First-principles data

According to DFT (PBE), the (11-20) face of MoN2Zr (P-6m2, hexagonal) (8.9 Å slab) has a D(E) averaged from about 0.2 eV below to about 0.2 eV above E_F of 0.660 states/eV per atom.
According to DFT (PBE), Al2BaSi2 (Pnma, orthorhombic) has an average volume per atom of 24 A^3/atom. When it is measured, the volume is 23.12 Å³/atom (10 K, diffraction).
According to HSE06@PBE, layered α-AlLiO2 has a calculated bandgap of 8.3 eV.
According to DFT (PBE), a Ni atom occupying a Cu lattice site in Al4CuW (Cmme, orthorhombic) (sublattice concentration 1/6) has a D(E) averaged from about 0.4 eV below to about 0.4 eV above E_F of 0.417 states/eV per atom.
According to DFT-LDA, the (11-20) face of CSTl2V (P-6m2, hexagonal) (6.8 Å slab) has an electron work function of 3.7 eV.
At the r2SCAN+D3(BJ) level, In4SSeTe2 (Cm, monoclinic) shows an average volume per atom of 32 A^3/atom.
According to DFT-LDA, a sheet of YOI (P4/nmm) (1 layer) has an electron affinity of 3.0 eV.
According to DFT (PBE), Tl2ClBr (R-3m) (remark: doubtful) has a directionally averaged hole effective mass (harmonic mean) of 0.382 m_0.
At the TPSS level, a Bi atom occupying a Sb lattice site in pyrite-type PtSb2 (Pa-3, cubic) (Bi doping level: 6.25%) shows a D(E) averaged from about 0.4 eV below to about 0.4 eV above E_F of 0.197 states/eV per atom.
At the r2SCAN+D3(BJ) level, a 2D sheet of B4N3P (R-3m, rhombohedral) (number of layers: 1) (remark: doubtful) shows an ionization potential of 6.0 eV.
At the r2SCAN meta-GGA level, a neutral O vacancy (site 2 of 3) in In2O3 (R3m) (35-atom cell, O-rich) shows an E_form of 3.5 eV.
According to DFT (PBEsol), Al2AsP (P-4m2) has a ρ of 3.069 g/cm^3, an average nearest-neighbour interatomic distance of 2.399 Å, an average distance d_avg from As to the 4 nearest atoms of 2.441 Å and an average distance d_avg from P to the 4 nearest atoms of 2.384 Å.
At the PBEsol+D3 level, a Ga atom occupying a Zn lattice site in N2SiZn (R3m, rhombohedral) (sublattice concentration 1/7) shows a calculated largest spacing between adjacent energy levels near the Fermi level of 0.830 eV and a calculated energy separation between the highest filled and lowest empty states of 0.000 eV.
At the PW91 level, Ag3AuCu2In2 (Pmm2, orthorhombic) (remark: doubtful: it includes the strain energy of another functional's geometry) shows a ΔE_mix vs. Pmm2 Ag3Cu3In2 and Pmm2 Ag3Au3In2 of -6.376 meV per atom.
According to DFT (PBE), HfZr3 (P63/mmc, hexagonal) (remark: doubtful: it includes the strain energy of another functional's geometry) has a ΔH_f of 0.0 eV atom⁻¹.
According to LAK, In substituting for Si in Ta6GeSi (Pm-3) (1 in 4) has a D(E) averaged from about 0.4 eV below to about 0.4 eV above E_F of 0.795 states/eV per atom.
At the DFT (PBEsol) level, a Fe atom occupying a Ru lattice site (site 1 of 7) in PtRu11 (Pmm2, orthorhombic) (Fe doping level: 9.09%) shows a D(E) averaged from about 0.4 eV below to about 0.4 eV above E_F of 0.947 states/eV per atom, a spin polarization near E_F of 3.02 %, a total spin magnetic moment of the cell of 1.949 μ_B and a largest single-site spin moment (m_max) of 2.214 μ_B.
According to DFT-LDA, a neutral Hg vacancy (site 2 of 4) in CdHg3Te4 (Pmm2) (32-atom cell) has a calculated energy separation between the highest filled and lowest empty states of 0.000 eV.
According to DFT-LDA, a 2D sheet of α-GeSe (Pnma, orthorhombic) (number of layers: 1) has an ionization potential of 4.4 eV. Experiment gives GeSe (orthorhombic (GeS-type, Pnma)) an ionisation energy of 5.47 eV (photoemission).
At the GLLB-SC level, a 2D sheet of Mo2SSe3 (P21/m, monoclinic) (number of layers: 1) shows a m_e* of 0.58 m_0.
According to DFT-LDA, rocksalt CTa (Fm-3m, cubic) has an average volume per atom of 11 A^3/atom. Measurements on CTa (Fm-3m) find a volume of 11.04 Å³/atom (diffraction).
According to MACE-MPA-0+D3(BJ) (machine-learned potential), alarsite (AlAsO4) has an average volume per atom of 14 A^3/atom. Experiment gives it a volume of 13.61 Å³/atom (173 K, diffraction).
At the PBE+D3(BJ) level, a sheet of LuNbSe6 (Pm) (1 layer) shows a ΔH_f of -0.8 eV atom⁻¹.
According to PBEsol+D3(BJ), a 2D sheet of Ga4In2S5Se (Cm, monoclinic) (2-layer-thick film) (remark: doubtful) has an electron affinity of 4.3 eV.
At the PET-OMat-S (machine-learned potential) level, CuNiRh4S8 (F-43m, cubic) shows a G_VRH of 29.26 GPa, an aggregate Young's modulus Y (VRH) of 80.76 GPa, a highest phonon frequency at q = 0 for the cell used in the calculation of 373.1 cm-1, a ΔE_mix vs. Fd-3m CuRh2S4 and Fd-3m NiRh2S4 of 4.665 meV per atom, a Hill-averaged Poisson ratio of 0.380 and a v_L (polycrystal) of 5.201 km s⁻¹.
According to DFT (PBEsol), the (11-20) face of BaH6Pb (R-3m, rhombohedral) (10.9 Å slab) has an ionization potential of 4.6 eV.
At the PBE0@PBE level, BCsSe3 (P21/c, monoclinic) shows a calculated smallest direct gap of 3.427 eV.
At the DFT (PBEsol) level, the (110) face of cubic AlN (F-43m, cubic) (4.6 Å slab) shows an ionization potential of 5.2 eV. Measurements on AlN (P63mc) find an ionisation energy of 9.5 eV (air-exposed epitaxial film, unchanged after sputter and anneal, synchrotron ARUPS).
According to DFT (PBE), AsIn2P (P3m1, trigonal) has an average volume per atom of 28 A^3/atom.
At the DFT (PBEsol) level, AlIn2N5Sc2 (C2/m, monoclinic) shows a m_e* of 0.51 m_0.
According to MACE-MPA-0 (machine-learned potential), a sheet of Pb3Bi5SbTe12 (remark: doubtful: the cell and its end members may not have kept one structure) has a mixing energy relative to isostructural PbBi2Te4 and PbSb2Te4 sheets of -0.894 meV per atom.
At the HSE06@PBE level, a Ru atom occupying a Nb lattice site in rhombohedral perovskite KNbO3 (sublattice concentration 1/7) shows a calculated largest spacing between adjacent energy levels near the Fermi level of 2.440 eV, a calculated energy separation between the highest filled and lowest empty states of 2.440 eV, a total spin magnetic moment of the cell of 3 μ_B and a largest single-site spin moment (m_max) of 1.755 μ_B.